First-principles data

Within r2SCAN+U, tetragonal W2TiO6 (space group P42/mnm) is found to have a theoretical least direct gap of 0.94 eV.

Within DFT-r2SCAN, tetragonal Nb5Si3 (space group I4/mcm) is found to have a net magnetic moment of 0.0 μB/atom.

Within Eliashberg theory (on r2SCAN's linear response, with PBEsol's spin-orbit correction), hexagonal PtLiSb (space group P63/mmc) (spin-orbit: if heavy) is found to have a superconducting temperature by isotropic Eliashberg theory in r2SCAN, with any correction for spin-orbit coupling of 3.0 K, a superconducting temperature by anisotropic Eliashberg theory in r2SCAN, with any correction for spin-orbit coupling of 3.5 K, an electron-phonon coupling λ of 0.79, a logarithmic mean energy of the phonons that couple of 7.8 meV, a Sommerfeld coefficient γ in r2SCAN, with any correction for spin-orbit coupling of 3.83 mJ/(mol K²) and a London penetration depth without defects in r2SCAN, with any correction for spin-orbit coupling of 46 nm.

monoclinic TaO5As (space group C2) was studied in DFT-r2SCAN, where its net magnetic moment equals 0.0 μB/atom.

a rhombohedral Ir3SnRh4CuBi4Te3Se8(10-11) slab (space group R3) was studied in r2SCAN+rVV10 (remark: may be polar), where its surface energy equals 1.2 J/m2.

tetragonal MgB2Se4 (space group I-4) was studied in DD-r2SCANH with spin-orbit coupling, where its theoretical band gap equals 3.8 eV.

Within DFT-r2SCAN, BiInS3 (space group Pnma) is found to have a bulk modulus of 35 GPa.

Within r2SCAN+U, Ba2Cu3O5 (space group Cmmm) is found to have a largest atomic moment of 0.57 μB, a magnetisation of 0.00 T and a lead of parallel spins over the best other order of -162 meV per magnetic atom.

Within r2SCAN+rVV10, an orthorhombic Bi2Sb(010) slab (space group Imma) is found to have a work function of 4.0 eV.

Within HSE06 with independent particles, at long wavelengths, monoclinic Al4GeSiTe2 (space group Cm) is found to have a long-wave birefringence by independent particles on HSE06's bands of 0.136 and a long-wave refractive index by independent particles on HSE06's bands of 3.12.

Within PBEsol, with the gap widened to HSE06's, α-GaAgO2 (carriers: electrons) is found to have an electronic permittivity with the gap widened to HSE06's of 5.3 and a static permittivity with the gap widened to HSE06's of 10.5.

Within DFT-r2SCAN, monoclinic Bi2Y5O6F9 (space group Pc) is found to have a formation energy of -3.6 eV/atom.

Within DFT-r2SCAN, cubic InBiCsCl6 (space group F-43m) is found to have a formation energy of -1.4 eV/atom.

Within r2SCAN+rVV10, tetragonal SnBaS (space group P4/nmm) is found to have a density of 4.91 g/cm³, an energy above competing phases of 351 meV/atom, a cohesive energy of 4.20 eV/atom and a states at Fermi level of 0.47 per eV per atom.

Within r2SCAN, Reuss's bound at 300 K, Ni3Sb (space group I4/mmm) is found to have a Reuss bulk modulus at 300 K by r2SCAN of 170.8 GPa.

Within DFT-PBEsol, hexagonal Be3Co3SiB2 (space group P-62m) is found to have a bulk modulus of 222 GPa.

Within r2SCAN+rVV10, orthorhombic BiAc2O2 (space group Cmce) is found to have a formation energy of -2.9 eV/atom.

Within DFT-r2SCAN, RuGa3 (space group P42/mnm) is found to have a formation energy of -0.4 eV/atom.

Within DFT-HSE06, trigonal Au3GdO6 (space group P-3m1) is found to have a formation energy of -0.9 eV/atom.

trigonal GaGe4As (space group P3m1) (temperature: 300) was studied in DFT-r2SCAN, where its lattice thermal conductivity in its best direction at 300 K by the Boltzmann equation in r2SCAN equals 43.15 W/(m K), its mean lattice thermal conductivity with one isotope of each element at 300 K by the Boltzmann equation in r2SCAN equals 45.02 W/(m K), its share of the heat-carrying phonons' scattering that is by four-phonon collisions at 300 K by the Boltzmann equation in r2SCAN equals 8.5 %, its free path beyond which half of the heat is carried at 300 K by the Boltzmann equation in r2SCAN equals 199.1 nm, its lattice thermal conductivity along a at 300 K by the Boltzmann equation in r2SCAN equals 43.15 W/(m K) and its lattice thermal conductivity along b at 300 K by the Boltzmann equation in r2SCAN equals 43.15 W/(m K).

Within r2SCAN+U, FeSb(P2O7)2 (space group Pna21) is found to have a density of 3.52 g/cm³ and an energy above competing phases of 6 meV/atom.

orthorhombic Pt2HgO6 (space group Pnnm) was studied in DFT-r2SCAN, where its net magnetic moment equals 0.0 μB/atom.

L10 NiCu (space group P4/mmm) was studied in r2SCAN, at 300 K with vibrations, where its volume at 300 K with vibrations by r2SCAN equals 11.04 Å³ per atom.

Within DFT-r2SCAN, rhombohedral Ga2SrN2 (space group R-3m) is found to have a theoretical band gap of 1.2 eV.

Within r2SCAN with the coupling to phonons, LaB2C2 (space group P4/mbm) (spin-orbit: if heavy) is found to have a Sommerfeld coefficient γ in r2SCAN, with any correction for spin-orbit coupling of 2.81 mJ/(mol K²).

trigonal Al3Mo4Ge5 (space group P3212) was studied in r2SCAN, with independent particles, where its film's extinction coefficient k at 365 nm equals 2.39 and its film's refractive index n at 365 nm equals 3.86.

Within DFT-r2SCAN, Cs3Al3OSe4S (space group P21/c) is found to have a volume of 32 Å³/atom.

Within DFT-HSE06, tetragonal Pt3SeS2 (space group P42/mmc) is found to have a theoretical least direct gap of 1.53 eV.

Within DD-r2SCANH with spin-orbit coupling, monoclinic V2BiSbO8 (space group C2) is found to have a theoretical band gap of 4.3 eV.

Within DFT-r2SCAN, Ta4CN3 (space group P-6m2) is found to have a shear modulus of 232 GPa and a Young's modulus of 567 GPa.

rhombohedral Mg3AsP (space group R-3) was studied in HSE06+D3, where its theoretical band gap equals 1.4 eV.

trigonal SiSe2 (space group P-3m1) was studied in HSE06+D3, where its highest vibration at Γ, without the longitudinal shift, in HSE06 equals 493 cm⁻¹, its share of the strongest infrared line in the strength of all, in HSE06 equals 94 %, its strength of the strongest infrared line in HSE06 equals 1556 km/mol per formula unit, its strength per volume of all the infrared lines in HSE06 equals 27.36 km/mol per Å³ and its frequency of the strongest infrared line in HSE06 equals 311 cm⁻¹. As measured, SiSe2 (bulk chain structure of edge-sharing tetrahedra, Ibam) has a highest zone-centre phonon of 515 cm⁻¹ (Raman).